{"compound": "VRh2Sn", "space_group": "I4/mmm", "system": "-0.5% biaxial strain in the (001) plane", "measured": "unstrained VRh2Sn (I4/mmm): volume = 15.04 Å³/atom (diffraction)", "method": "DFT (PBEsol)", "volume [Å³/atom]": 14.7}
{"compound": "Pb3Si2C3", "space_group": "P3m1", "method": "rev-vdW-DF2", "volume [Å³/atom]": 17.8}
{"compound": "orthorhombic CsAgMnF6", "space_group": "Imma", "method": "PBE+U", "magnetic moment [μB/atom]": 0.42}
{"compound": "wurtzite InSb", "system": "+2% biaxial strain in the (11-20) plane", "method": "DFT-LDA", "energy relative to the unstrained cell [meV/atom]": 7.150, "mean in-plane stress, positive in tension [GPa]": 1.704}
{"compound": "orthorhombic Hg4BeTe5", "space_group": "Imm2", "method": "MACE-MPA-0+D3(BJ) (machine-learned potential)", "remark": "without LO-TO splitting", "highest zone-center phonon [cm-1]": 462}
{"compound": "rhombohedral AlInO3", "space_group": "R3c", "method": "r2SCAN meta-GGA", "remark": "doubtful: it includes the strain energy of another functional's geometry", "formation energy [eV/atom]": -2.52}
{"compound": "tetragonal TiCo2Ag", "space_group": "P4/mmm", "method": "DFT (PBEsol)", "magnetic moment [μB/atom]": 0.20}
{"compound": "rhombohedral NiPt", "space_group": "R-3m", "measured": "Ni0.5Pt0.5 (alloy, Fm-3m): ordered moment = 0.28 μB (for Ni, magnetic diffuse neutron scattering)", "method": "DFT (PBE)", "density of states within about 0.2 eV of the Fermi level [states/eV per atom]": 1.402, "mean Fermi velocity [10⁵ m/s]": 3.456, "spin polarisation near the Fermi level [%]": -61.15, "largest spin moment on one atom [μB]": 0.773}